Computed values

Task: estimate the rev-vdW-DF2 result for ReTe8Ti3 (space group P-6m2) (under 0.5 GPa pressure).
Answer: DOS near EF (about ±0.4 eV) 0.623 states/eV per atom

Task: estimate the GGA-PBEsol result for Ag2GeS3 (space group Cmc21).
Answer: directionally averaged hole effective mass (harmonic mean) 0.887 mₑ

Q: What does GGA-PBEsol give for Be3Cd2Zn2S7 (space group R3m)?
A: The directionally averaged hole effective mass (harmonic mean) is 0.707 mₑ.

Q: What does HSE06 hybrid DFT give for ordered Hf0.5Zr0.25Ti0.25O2 (space group Pmm2) (under 10 GPa pressure)?
A: The theoretical smallest direct gap is 3.898 eV.

Task: estimate the TPSS result for Bi2K3O9Ta (space group P4/mmm) (remark: doubtful: it includes the strain energy of another functional's geometry).
Answer: ΔEf -1.61 eV atom⁻¹

Q: What does GGA-PBEsol give for Co2GeNi (space group Fm-3m)?
A: The ΔEf is -0.15 eV atom⁻¹.

Q: What does GGA-PBEsol give for Al3In3N5P (space group P3m1)?
A: The DOS near EF (about ±0.4 eV) is 0.162 states/eV per atom.

Q: What does GGA-PBE give for HfN3NbZr (space group I4mm) (-0.8% biaxial strain parallel to (001))?
A: The DOS near EF (about ±0.2 eV) is 0.342 states/eV per atom, the strain energy is 3.181 meV per atom and the mean biaxial stress (tension positive) is -5.495 GPa.

Task: estimate the MACE-MPA-0 (machine-learned potential) result for InP2Tl (space group P4/mmm).
Answer: volume per atom 24.8 Å³/atom

Q: What does GGA-PBEsol give for wurtzite InSb (ε_[1-100] = +1.5%, uniaxial)?
A: The volume per atom is 34.9 Å³/atom.
Experimentally, unstrained InSb (F-43m) has a volume of 33.85 Å³/atom (diffraction).

Task: estimate the WC result for antifluorite K2Se (space group Fm-3m).
Answer: theoretical Eg 2.33 eV

Task: estimate the r2SCAN meta-GGA result for GeLi2MoO6 (space group R-3).
Answer: lattice parameter along the a axis 5.008 Å, cell length c 13.08 Å, mass density 4.881 g/cc, mean distance to the closest neighbouring atom 1.904 Å, shortest Mo nearest-neighbour distance 1.911 Å and longest center-to-vertex distance in the Mo coordination polyhedron 1.911 Å

Q: What does LAK give for ordered Hf0.5Ti0.5NbO4 (space group Cmm2) (ε_[001] = +1.5%, uniaxial)?
A: The magnetic moment per atom is 0.17 μ_B/atom.

Task: estimate the HSE06@PBE result for a two-dimensional structure of AgI2In (+1.6% uniaxial strain along the shortest lattice vector, other dimensions fixed).
Answer: theoretical smallest direct gap 2.908 eV

Q: What does revPBE+D3(BJ) give for In2Pb (space group Fm-3m)?
A: The theoretical Eg is 0.00 eV.

Q: What does LDA+U give for H2Li2OS (space group Pm)?
A: The theoretical Eg is 2.91 eV.

Q: What does r2SCAN+rVV10 give for monoclinic MnS4Sb2 (+1.5% biaxial strain parallel to (001))?
A: The longest center-to-vertex distance in the Mn coordination polyhedron is 2.663 Å and the (001) out-of-plane strain is -1.782 %.

Q: What does r2SCAN meta-GGA give for HfNbN2 (space group Ama2)?
A: The volume per atom is 11.1 Å³/atom.

Q: What does DFT-LDA give for Au2O (space group Pn-3m)?
A: The volume per atom is 17.1 Å³/atom.

Task: estimate the WC result for AlGa3P5Tl (space group R3m) (remark: doubtful: it includes the strain energy of another functional's geometry).
Answer: ΔEf -0.28 eV atom⁻¹

Task: estimate the GGA-PBEsol result for ordered Hf0.5Zr0.5O2 (space group R-3m) (under 6 GPa pressure).
Answer: volume per atom 10.5 Å³/atom

Q: What does r2SCAN meta-GGA give for ordered Na0.5Li0.5H (space group P4/mmm) (+2% (001) biaxial strain, out-of-plane dimension fixed)?
A: The effective mass of electrons is 0.48 mₑ.

Q: What does GGA-PBEsol give for ClCsCuI (space group P4/mmm)?
A: The effective mass of electrons is 0.31 mₑ.

Q: What does MACE-MPA-0 (machine-learned potential) give for AsGa2N (space group R3m)?
A: The volume per atom is 17.3 Å³/atom.